[DFT-PBEsol] In3AlN4 (Pm), +1% uniaxial strain along [100]: CBM effective mass = 0.06 m_0
[DFT-PBEsol] MgO₂Zn (P3m1), biaxially strained by +3% in the (0001) plane, cell otherwise fixed (remark: without LO-TO splitting): ω_max(Γ) = 491 cm⁻¹
[DFT-PBE] titanium orthosilicate (TiSiO₄) (I4̄), (110) in-plane biaxial strain of -0.5%: lattice constant a = 5.628 Å, length of lattice vector c = 7.911 Å, theoretical density = 1.855 g/cm3, mean NN distance = 1.661 Å, minimum distance from Ti to its nearest neighbors = 1.808 Å, largest Ti–ligand distance in the first coordination shell = 1.808 Å
[DFT-PBEsol] HfGeSi4N8 (Pm): CBM effective mass = 0.91 m_0
[PBE+D3(BJ)] Sb₄Se₃Te₃ (P2/m): volume per atom = 28.9 A^3/atom
[PBE+U] CrF₇FeTl₂ (Imma): magnetic moment = 0.64 Bohr magnetons per atom
[DFT-PBEsol] LaNbO₈TaY (P2), (001) in-plane biaxial strain of +0.75%: volume per atom = 12.9 A^3/atom
[DFT-PBEsol] BiSbSe₂Te (R3m): CBM effective mass = 0.11 m_0
[PET-MAD-S 1.6 (machine-learned potential)] CN₄Si₂ (Aea2), (001) in-plane biaxial strain of +2.4%: strain-induced change in total energy = 19.13 meV atom⁻¹, mean biaxial stress (tension positive) = 9.546 GPa
[DFT-PBEsol] Bi₂BrO₄Pr (P4/mmm): theoretical density = 8.366 g/cm3, mean NN distance = 2.419 Å, lattice constant a = 3.934 Å, length of lattice vector c = 9.012 Å, average of the 20 shortest interatomic distances from the Br site = 3.619 Å; vs experiment: a = 3.938, c = 9.231 Å (diffraction)
[DFT-PBEsol] PbSi₃ (P3̄m1): theoretical density = 4.999 g/cm3, mean NN distance = 2.430 Å, lattice constant a = 4.057 Å, length of lattice vector c = 13.58 Å, average of the 4 shortest interatomic distances from the Pb site = 2.603 Å
[DFT (LDA)] fcc cobalt metal: magnetic moment = 1.50 Bohr magnetons per atom; vs experiment: saturation moment per atom 1.7 μB (fcc, approximate value)
[rev-vdW-DF2] Ge₃Ru₄Si (R3), (0001) in-plane biaxial strain of -1.5% (remark: doubtful: the gap is so narrow that the bands may be crossed or inverted): calculated minimum direct energy gap = 0.248 eV
[SevenNet-0 (machine-learned potential)] TiNi2Sb (P63/mmc): volume per atom = 15.0 A^3/atom
[DFT-PBEsol] HfPtSi (Pnma), +2.4% biaxial strain in the (001) plane: lattice constant a = 6.682 Å, length of lattice vector b = 3.958 Å, length of lattice vector c = 7.372 Å, theoretical density = 13.69 g/cm3, mean NN distance = 2.546 Å, minimum distance from Hf to its nearest neighbors = 2.729 Å; vs experiment: HfPtSi (Pnma): a = 6.549, b = 3.883, c = 7.506 Å (diffraction, on the paper's own axes)
[DFT-PBE] AlNiZr (P6̄2m), (112̄0) in-plane biaxial strain of -1%: volume per atom = 15.9 A^3/atom
[GFN1-xTB (tight binding)] As₃B₄Sb (Cm): volume per atom = 13.8 A^3/atom
[DFT-r2SCAN] In3As2Sb (P3m1), -1.5% uniaxial strain along [11-20]: volume per atom = 30.5 A^3/atom
[MACE-MPA-0 (machine-learned potential)] Al₃AsIn₃P₅ (Pmm2): volume per atom = 23.9 A^3/atom
[DFT-PBEsol] Al₂GaIn₂N₅ (R3m): volume per atom = 12.6 A^3/atom
[PBE+D3] CsRbCl2 (R-3m): C33 = 17.52 GPa, C44 = 9.20 GPa, Poisson's ratio νH in the Hill approximation = 0.273, speed of sound (longitudinal, polycrystalline) = 2.658 km/s, transverse elastic wave velocity in the polycrystal = 1.486 km/s, Debye characteristic temperature from elastic data = 141.7 K
[DFT-PBE] As₄Cr₃Ru (P2/m): magnetic moment = 1.04 Bohr magnetons per atom
[DFT-r2SCAN] C₂Nb₃S₄Ta₃ (P3̄m1): volume per atom = 14.4 A^3/atom
[PET-OMat-S+D3(BJ) (machine-learned potential)] HgPbTe₂ (P3m1) (remark: without LO-TO splitting): ω_max(Γ) = 136 cm⁻¹
[DFT-r2SCAN] NbRe₂Ta (C2/m): volume per atom = 16.1 A^3/atom
[SCAN] S (P3121): calculated minimum direct energy gap = 2.815 eV
[DFT-PBEsol] niobium digermanide (NbGe₂) (I4/mmm), 9 GPa: volume per atom = 15.2 A^3/atom
[PET-OMat-S (machine-learned potential)] GaIn₂Sb₃ (Imm2), fixed In₂AlSb₃ cell: incompressibility = 38 GPa
[PBE+D3] Ga₂SSe, 2D sheet, under an in-plane biaxial strain of +4%: lowest optical phonon frequency at Γ (imaginary shown as negative) = 63.24 cm⁻¹
[SevenNet-l3i5 (machine-learned potential)] AlGa₂O₆Sc (Cm): E_f = -2.54 eV atom⁻¹
[PBE0@PBE] 10H-zinc(II) sulfide, uniaxially strained by -1.5% along [112̄0], zero transverse strain: calculated VBM–CBM gap = 4.10 eV; vs experiment: unstrained ZnS (phase not stated): band gap 3.54 eV (298 K)
[MACE-MPA-0 (machine-learned potential)] KLiNb₂O₆ (R3): lowest optical phonon frequency at Γ (imaginary shown as negative) = 131.7 cm⁻¹